How well do first-principles methods describe NaIO2F2 (Cmcm)?

Volume. Calculations give 16.34 Å³/atom with SevenNet-0 (machine-learned potential), 15.53 Å³/atom with r2SCAN, 15.1 Å³/atom with r2SCAN+rVV10, 15.55 Å³/atom with PBEsol, 15.49 Å³/atom with PET-MAD-S 1.6 (machine-learned potential), 16.2 Å³/atom with vdW-DF2 and 16.72 Å³/atom with PBE. In the lab it is 15.43 Å³/atom (293 K, diffraction).

Formation energy. Calculations give -1.481 eV/atom with SevenNet-0 (machine-learned potential), -1.506 eV/atom with r2SCAN, -1.414 eV/atom with PBE, -1.547 eV/atom with r2SCAN+rVV10 and -1.526 eV/atom with PBEsol. Experiment gives -848.7 kJ/mol, or -1.466 eV/atom (formation enthalpy, 298 K, solution calorimetry).